Calculated properties

Q: What does r2SCAN give for LaAlSc2O6 in P4/mmm?
A: The formation enthalpy is -2.72 eV atom⁻¹.

Q: What does revTPSS give for TaMo2GeSi5 in Cm (remark: doubtful: it includes the strain energy of another functional's geometry)?
A: The formation enthalpy is -0.55 eV atom⁻¹.

Task: estimate the PET-MAD-S 1.6 (machine-learned potential) result for Cs2PbSnBr2Cl4 in I4/mmm.
Answer: formation enthalpy -1.66 eV atom⁻¹

Q: What does WC give for SnGeSi2O8 in Pmmm (remark: doubtful: it includes the strain energy of another functional's geometry)?
A: The formation enthalpy is -2.08 eV atom⁻¹.

Task: estimate the PBEsol result for Mg10AlAs in Amm2.
Answer: formation enthalpy -0.03 eV atom⁻¹

Q: What does SCAN give for strontium stannate in P4/mbm (remark: doubtful: it includes the strain energy of another functional's geometry)?
A: The formation enthalpy is -2.50 eV atom⁻¹.

Experimentally, Ge2Bi2Te5 (P-3m1) has a formation enthalpy of -210 kJ/mol, or -0.2418 eV/atom (powder, 298 K, EMF of concentration cells).
Task: estimate the r2SCAN result for Ge2Bi2Te5 in Cm (remark: doubtful: it includes the strain energy of another functional's geometry).
Answer: formation enthalpy -0.09 eV atom⁻¹

Task: estimate the PBEsol result for CaHgSb in P-62m.
Answer: formation enthalpy -0.61 eV atom⁻¹

Q: What does SevenNet-l3i5 (machine-learned potential) give for tantalum ditelluride in P63/mmc (remark: doubtful: it includes the strain energy of another functional's geometry)?
A: The formation enthalpy is -0.31 eV atom⁻¹.

When LuS (Fm-3m) is measured, the formation enthalpy is -416.6 kJ/mol, or -2.159 eV/atom (powder, 298 K, Knudsen effusion mass spectrometry with Gibbs-Duhem integration).
Task: estimate the PBE result for lutetium monosulfide in P63/mmc.
Answer: formation enthalpy -1.81 eV atom⁻¹

Task: estimate the PET-OMat-S (machine-learned potential) result for TaW3N4 in P-3m1.
Answer: formation enthalpy -0.48 eV atom⁻¹

Q: What does PBE give for ordered Sn0.5Ge0.5O2 in Pnc2?
A: The formation enthalpy is -1.57 eV atom⁻¹.

Task: estimate the PBEsol result for TaV3Si3Ge in Pmm2.
Answer: formation enthalpy -0.29 eV atom⁻¹

Task: estimate the MACE-MPA-0 (machine-learned potential) result for FeIr6Pt in P4/mmm.
Answer: formation enthalpy 0.02 eV atom⁻¹

Task: estimate the PBE result for Ag2CdSiSe4 in Aem2.
Answer: formation enthalpy -0.35 eV atom⁻¹

Q: What does LDA give for CuIr2P2I2 in F-43m (remark: doubtful: it includes the strain energy of another functional's geometry)?
A: The formation enthalpy is -0.10 eV atom⁻¹.

Task: estimate the rSCAN result for In6P3As2Sb in P3m1.
Answer: formation enthalpy -0.32 eV atom⁻¹

Task: estimate the LDA result for InGa2AlO6 in R3.
Answer: formation enthalpy -2.45 eV atom⁻¹

Q: What does PBEsol give for Li2TaNbO6 in R-3?
A: The formation enthalpy is -2.72 eV atom⁻¹.

Task: estimate the PBE result for Cd3Pb3Se2Te4 in P3m1.
Answer: formation enthalpy -0.37 eV atom⁻¹

Task: estimate the PBE result for Ba2SnS4 in Ama2.
Answer: formation enthalpy -1.46 eV atom⁻¹

Task: estimate the revTPSS result for ordered Ta0.25Nb0.75O2 in Pmmm (remark: doubtful: it includes the strain energy of another functional's geometry).
Answer: formation enthalpy -2.50 eV atom⁻¹

Task: estimate the PBE+D3(BJ) result for GaB3N2P2 in Cm.
Answer: formation enthalpy -0.19 eV atom⁻¹

Task: estimate the PBEsol result for HgZnSeTe in R3m.
Answer: formation enthalpy -0.17 eV atom⁻¹